[r²SCANh] NaYTe4O10 [P42/nbc]: calculated least direct gap = 4.52 eV
[RPBE] Dy-211 (BaDy2CuO5): static dielectric constant = 25.3; vs experiment: static permittivity = 14.9 (ceramic, microwave frequency)
[PBE0] rock-salt EuS: calculated least direct gap = 1.67 eV
[BEEF-vdW] zero-dimensional perovskite Cs4PbBr6 [R-3c] (remark: without LO-TO splitting): highest zone-center phonon frequency = 113 cm-1; vs experiment: Cs4PbBr6 (R-3c): highest zone-centre phonon = 126 cm⁻¹ (film, Raman spectroscopy)
[DFT (PBE)] rock-salt BaTe [Fm-3m]: volume = 44.1 Å³/atom; vs experiment: volume = 42.62 Å³/atom (diffraction)
[HSE06+D3] spinel HgCr2Se4 (remark: D3 may have made this false): net magnetic moment = 0.86 μB/atom; vs experiment: net moment = 0.857 μB/atom (give or take 0.1, at 2 K, by magnetometry, on a single crystal)
[DFT (PBE)] CsCl-type ScPt: lattice constant a = 3.303 Å; vs experiment: a = 3.268 Å
[OFR2] Cu3SbSe3 [Pnma]: volume = 20.1 Å³/atom; vs experiment: volume = 20.70 Å³/atom (diffraction)
[DFT (PBE)] BiTeI [P3m1]: lattice constant a = 4.427 Å, lattice constant c = 7.580 Å; vs experiment: a = 4.339, c = 6.854 Å (hexagonal layered polar ambient-pressure phase, x-ray diffraction)
[rev-vdW-DF2, Reuss's bound, as under hydrostatic pressure] orthorhombic CsPbBr3 [Pnma] (remark: it relaxed far from the starting structure): bulk modulus = 16 GPa; vs experiment: bulk modulus = 17.5 GPa (orthorhombic perovskite, 300 K, high-pressure synchrotron powder XRD)
[rev-vdW-DF2] cubic perovskite CaZrO3: lattice constant a = 4.117 Å; vs experiment: a = 4.02 Å (diffraction)
[r²SCAN+D3] 1:2 ordered perovskite Ba3MgNb2O9: formation energy = -3.26 eV/atom
[DFT (PBE)] Ti2SnC MAX phase [P63/mmc]: volume = 15.1 Å³/atom
[r²SCAN+rVV10] alamosite (PbSiO3): cohesive energy = 5.70 eV per atom
[hybrid DFT (HSE06)] SbTeI [C2/m]: calculated least direct gap = 1.68 eV
[r²SCANh] chalcopyrite ZnGeP2: isotropic shear modulus = 56.4 GPa, isotropic Young's modulus = 139 GPa, isotropic Poisson's ratio = 0.233, elastic constant C11 = 139 GPa, elastic constant C12 = 58.7 GPa, elastic constant C13 = 61.4 GPa